- CdAg7 (space group No. 65), -1% biaxial strain in the (010) plane: DFT (PBEsol) mean atomic volume 16.9 Å³ per atom
- Bi2Ag3SbS6 (space group No. 164), at 3 GPa: RPBE+D3 mean atomic volume 21.2 Å³ per atom
- GaCuSeTe (space group No. 156): PBE+D3(BJ) mean atomic volume 24.1 Å³ per atom
- Sr2HfTiO6 (space group Amm2), -4.5% uniaxial strain along [010]: MACE-MPA-0 (machine-learned potential) mean atomic volume 13.1 Å³ per atom
- SnCdFe3 (space group No. 160), +0.75% biaxial strain in the (0001) plane: DFT (PBE) mean atomic volume 16.3 Å³ per atom
- HfW2S6 (space group No. 156): DFT-LDA mean atomic volume 17.7 Å³ per atom
- CrNdSb3 (space group No. 57): DFT (PBE) mean atomic volume 25.1 Å³ per atom
- hexagonal diamond Si (space group P63/mmc), -1% biaxial strain in the (10-10) plane: DFT-LDA mean atomic volume 19.3 Å³ per atom [measured: unstrained Si (Fd-3m): volume 20.02 Å³/atom (diffraction)]
- rock-salt AlN, at 6 GPa: r2SCAN meta-GGA mean atomic volume 8.1 Å³ per atom [measured: AlN (P63mc) at ambient pressure: volume 10.43 Å³/atom (diffraction)]
- AlLaSrO4 (space group No. 107): LDA+U mean atomic volume 12.2 Å³ per atom
- Janus PtSSe (space group P3m1), P3m1 order with 100% unlike pairs: rev-vdW-DF2 mean atomic volume 19.9 Å³ per atom
- Cr2Te3 (space group No. 148): DFT (PBEsol) mean atomic volume 23.0 Å³ per atom [measured: Cr2Te3 (P-31c): volume 24.27 Å³/atom (diffraction)]